{"compound": "NiTa2S5", "space_group": "Cmcm", "method": "r²SCAN", "enthalpy of formation [eV per atom]": -1.1}
{"compound": "CrBe₂", "space_group": "P6₃/mmc", "system": "no spin", "method": "r²SCAN", "enthalpy of formation [eV per atom]": -0.1}
{"compound": "SrCuF₄", "space_group": "I4/mcm", "method": "r²SCAN", "D_calc [g/cm³]": 4.45, "energy above the convex hull of competing phases [meV/atom]": -11, "cohesive energy per atom [eV per atom]": 4.59}
{"compound": "NaCdAuO₂", "space_group": "C2/m", "method": "HSE06", "computed bandgap [eV]": 1.8}
{"compound": "chalcopyrite CdGeP₂", "space_group": "I4̄2d", "method": "HSE06", "computed lowest direct bandgap [eV]": 1.67, "D_calc [g/cm³]": 4.56, "energy above the convex hull of competing phases [meV/atom]": -14, "experimental value": "band gap = 1.8 eV, density = 4.48 g/cm³ (chalcopyrite)"}
{"compound": "ScVWO₇", "space_group": "R3m", "method": "r²SCAN", "D_calc [g/cm³]": 3.14, "energy above the convex hull of competing phases [meV/atom]": 36, "cohesive energy per atom [eV per atom]": 6.43}
{"compound": "K₂MgH₄", "space_group": "I4/mmm", "method": "r²SCAN", "D_calc [g/cm³]": 1.63, "energy above the convex hull of competing phases [meV/atom]": -6, "cohesive energy per atom [eV per atom]": 2.17}
{"compound": "UO₂", "space_group": "Cmce", "method": "HSE06", "computed bandgap [eV]": 2.7, "experimental value": "UO2 (Fm-3m): band gap = 1.87 eV (approximate value)"}
{"compound": "MnNiBe₂", "space_group": "F4̄3m", "method": "r²SCAN", "enthalpy of formation [eV per atom]": -0.2}
{"compound": "Sr3PuN4", "space_group": "Fmm2", "method": "r²SCAN", "magnetization M [Bohr magnetons per atom]": 0.2}
{"compound": "Na₂HfCl₆", "space_group": "P2₁/c", "method": "HSE06", "computed bandgap [eV]": 5.5}
{"compound": "Rb₂NaGdCl₆", "space_group": "P2₁/c", "method": "r²SCAN+rVV10", "remark": "the magnetic order is undecided", "maximum magnetic moment on an individual atom [μB]": 6.94, "saturation magnetization [T]": 0.28, "energy by which FM order is favored over the best competing order [meV per magnetic atom]": 0.0}
{"compound": "Eu₃TlC", "space_group": "Pm3̄m", "method": "r²SCAN", "maximum magnetic moment on an individual atom [μB]": 6.60, "saturation magnetization [T]": 0.00, "abs(P(EF)) [%]": 0.0, "energy by which FM order is favored over the best competing order [meV per magnetic atom]": -3}
{"compound": "S2O3F4", "space_group": "P-1", "method": "r²SCAN+D4", "magnetization M [Bohr magnetons per atom]": 0.0}
{"compound": "MoBrCl₂", "space_group": "Cmcm", "method": "r²SCAN+U+rVV10", "magnetization M [Bohr magnetons per atom]": 0.0}
{"compound": "K₂LiAlSb₂", "space_group": "P4̄m2", "method": "PBE", "D_calc [g/cm³]": 3.30, "cohesive energy per atom [eV per atom]": 2.53}